crystal  space group  case  functional  remark  result  lab value
BaB2HfO6  R-3  +2% uniaxial strain along [11-20], other dimensions held  HSE06+BSE  -  Eb (lowest direct exciton) 0.999 eV; index of refraction at 589 nm (excitons included) 1.878  -
Sr2Zn2In2Cd3Ga  C2  -  N12  -  V/N 24 A^3/atom  -
YScZn2  P4/mmm  -  PBEsol  -  V/N 20 A^3/atom  -
Lu6CoRhNi4  I4/mmm  -  HSE06  doubtful  V/N 19 A^3/atom  -
HfTiSi2O8  C222  -2.25% uniaxial strain along [010], other dimensions held  DD-PBE0  -  calculated band gap Eg 4.8 eV  -
W2Co3Al  Cmmm  -3.6% biaxial strain in the (001) plane  r2SCAN+SOC  -  V/N 12 A^3/atom  -
PdSi  Pm-3m  -  LAK  -  V/N 15 A^3/atom  PdSi (Pnma): volume 14.51 Å³/atom (diffraction)
TiTa4  R-3m  -  EAM (force field)  -  single-crystal elastic constant C44 53.51 GPa; VRH Poisson's ratio 0.337; longitudinal wave velocity of the polycrystalline aggregate 4.176 km/s; isotropic aggregate VS 2.072 km/s; Debye temperature from elastic wave velocities 264.6 K  -
Nb2VMo  F-43m  -  PBEsol  -  V/N 16 A^3/atom  -
MgCdHg2S4  Cm  -  SevenNet-l3i5 (machine-learned potential)  -  V/N 26 A^3/atom  -
W3Se2Te4  P-6m2  -0.8% uniaxial strain along [0001]  r2SCAN+rVV10  -  cell parameter a 3.453 angstrom; c-axis lattice parameter 21.36 angstrom; volumetric mass density 9.183 g/cm³; average nearest-neighbor distance ⟨dNN⟩ 2.660 angstrom; smallest first-neighbour distance of tellurium 2.708 angstrom; d_max from Te to its first coordination shell 2.708 angstrom  -
Fe4HfSi3  P4/mmm  -1% biaxial strain in the (001) plane  SCAN  -  E_strained − E_unstrained 7.203 meV per atom; average in-plane normal stress (+ tensile, − compressive) -4.985 GPa  -
Ag2SnSeSTe  Cc  -  PBEsol  -  ΔEf -0.2 eV atom⁻¹  -
Nb5Ni  P4/mmm  -  SevenNet-l3i5 (machine-learned potential)  -  ΔEf 0.0 eV atom⁻¹  -
Ti4SnGeAs2Te4  I-42m  -  r2SCAN+D3(BJ)  -  DOS within ~0.4 eV of EF 0.492 states/eV per atom; highest phonon frequency at q = 0 for the cell used in the calculation 272.9 cm⁻¹  -
Cs4ZnSb2  R-3m  -  PET-OMAD-S (machine-learned potential)  -  ΔEf -0.4 eV atom⁻¹  -
WNi2Al  P4/mmm  -  PBEsol  -  single-crystal elastic constant C13 192.9 GPa; single-crystal elastic constant C33 255.5 GPa; single-crystal elastic constant C44 161.4 GPa; polarization-averaged intraband plasma energy 5.917 eV; free-carrier plasma energy in the ab plane 6.410 eV; Drude ħω_p (c-axis component) 4.783 eV  -
Ga2At3  I41/amd  -  LDA  -  V/N 35 A^3/atom  -
Si  P21/m  -  r2SCAN  -  smallest first-neighbour distance of silicon 2.281 angstrom; d_max from Si to its first coordination shell 2.394 angstrom  -
Pb4SSe2Te  P2/m  -1.6% biaxial strain in the (001) plane  HISS+SOC  -  V/N 29 A^3/atom  -
Ba2MgSb2  Cmc21  -  PET-MAD-S 1.6 (machine-learned potential)  -  ΔEf -1.2 eV atom⁻¹  -
CsCd2BO3BrCl  R3  -  Hartree-Fock  without LO-TO splitting  maximum zone-center phonon frequency (no LO-TO splitting) 1310 cm⁻¹  -
Ba3Ti2O7  Fmm2  -2.25% uniaxial strain along [010], other dimensions held  r2SCAN  -  εs 35  -
YAuGa  P63/mmc  -  PBEsol  -  softest optical mode frequency at q = 0 (negative if unstable) 28.64 cm⁻¹  -